formula & symmetry & theory & ΔE$_{f}$ [eV per atom] & experiment \\
\hline
Ti$_{6}$ZnSb & #200 & PBEsol & -0.27 & - \\
CaY3Mg8 & P3m1 & r2SCAN & -0.11 & - \\
BeB$_{2}$C$_{2}$ & #59 & r2SCAN & -0.14 & - \\
Bi$_{2}$MgSnO$_{6}$ & #14 & r2SCAN & -1.77 & - \\
BaGaN & #129 & r²SCAN+rVV10 & -0.63 & - \\
Zn$_{2}$SiO$_{4}$-III & - & HSE06 & -2.17 & Zn2SiO4 (R-3): formation enthalpy = -1636.7 kJ/mol, or -2.4233 eV/atom (298 K) \\
BaS$_{2}$ & #140 & r²SCAN+rVV10 & -1.67 & - \\
thortveitite-type Cd$_{2}$As$_{2}$O$_{7}$ & #12 & r2SCAN & -1.41 & - \\
C$_{6}$H$_{4}$B$_{2}$N$_{2}$SeCl$_{6}$ & #15 & r²SCAN+rVV10 & -0.44 & - \\
Mo$_{3}$Rh$_{4}$ & #71 & r2SCAN & -0.17 & - \\
K3OBr & Pm-3m & r2SCAN & -1.50 & - \\
lacunar spinel AlMo$_{4}$S$_{8}$ & #216 & r2SCAN & -1.00 & - \\
BaNd$_{2}$O$_{4}$ & #62 & r2SCAN & -3.41 & - \\
Fe$_{64}$PtSi$_{63}$ & #221 & r2SCAN & -0.25 & - \\
Al$_{4}$As$_{3}$N & #215 & r2SCAN & -0.62 & - \\
Cr$_{8}$ZrMo$_{7}$F$_{48}$ & #148 & r²SCAN+U & -2.99 & - \\
lead barysilite (Pb$_{3}$Si$_{2}$O$_{7}$) & - & r2SCAN & -2.19 & - \\
PbSn$_{7}$ & #215 & r2SCAN & 0.04 & - \\
Sr$_{8}$Cr$_{7}$TeO$_{32}$ & #1 & r2SCAN & -2.46 & - \\
CsCl-type LuZn & - & r2SCAN & -0.38 & - \\
Li$_{23}$AgMn$_{4}$Cl$_{32}$ & #12 & r²SCAN+U & -1.92 & - \\
ZnSnN2 & P3m1 & HSE06+D3 & 0.04 & - \\
Cs$_{2}$AgHg$_{2}$Br$_{8}$ & #12 & r²SCAN+rVV10 & -0.99 & - \\
Na2HfTe3 & C2/m & r²SCAN+rVV10 & -1.09 & - \\
Sr$_{3}$Al$_{2}$P$_{4}$ & #15 & r²SCAN+rVV10 & -1.19 & - \\
karrooite (MgTi$_{2}$O$_{5}$) & #63 & r2SCAN & -3.27 & formation enthalpy = -2509 kJ/mol (298 K, NIST-JANAF thermochemical tables) \\
Y6Ir2O & P21/c & r2SCAN & -1.22 & - \\
Ni$_{8}$Pd$_{3}$As$_{4}$ & #225 & r2SCAN & -0.27 & - \\
BiNiO$_{4}$ & #109 & HSE06 & -0.78 & - \\
tetragonal double perovskite Sr$_{2}$GaSbO$_{6}$ & - & HSEsol & -2.40 & - \\
ScZr2Co & Pnma & r2SCAN & -0.12 & - \\
ThCr2Si2-type LaCo$_{2}$Si$_{2}$ & - & r2SCAN & -0.65 & - \\